Calculated properties

## ordered RbZn1.5Cd2.5PAs2 [Fmm2, #42]
GGA-PBEsol results
enthalpy of formation: -0.20 eV/atom

## Cd2GeSe4 [I-4, #82]
r²SCAN results
orientationally averaged effective hole mass (harmonic average): 0.346 m₀
relative energy vs. the Aem2 polymorph: -69.97 meV/atom

## rock-salt SnS [Fm-3m]
mBEEF results
volume: 24.6 Å^3/atom
measured: volume 24.39 Å³/atom (diffraction)

## C23H11F5O2S2 [P-1, #2], under an applied pressure of 1 GPa
sX-LDA results
computed direct gap Eg,dir: 1.736 eV

## CH8N4O4Te [P-1, #2], under biaxial strain of -2% in the (100) plane
r²SCAN+rVV10 results
effective mass of electrons: 0.92 m₀

## Ba2SrAu [Pmmn, #59]
r²SCAN results
enthalpy of formation: -0.39 eV/atom

## Sc3Sn3Si2 [P-62m], +1.8% shear strain between [1-100] and [11-20]
PET-OMat-S (machine-learned potential) results
E(ε) − E(0): 0.574 meV/atom
τ: 0.459 GPa

## Co2CuIn [P4/mmm, #123]
SCAN results
remark: doubtful
mean Fermi velocity ⟨vF⟩: 4.910 10⁵ m/s

## niobium dioxide [Pbca, #61]
TPSS results
589 nm reflectivity: 36.84 %
refractive index at 589 nm: 2.360
absorption index k at 589 nm: 1.912
refractive index at 193 nm: 1.669
absorption index k at 193 nm: 1.228

## CaPbC2O6 [R-3, #148]
r²SCAN results
remark: doubtful
orientationally averaged effective hole mass (harmonic average): 3.025 m₀

## Zr6SnBi2 [P-62m, #189]
PET-OMat-S (machine-learned potential) results
volume: 23.8 Å^3/atom

## LuCuMgAs2 [P3m1, #156]
PET-MAD-S 1.6 (machine-learned potential) results
volume: 19.8 Å^3/atom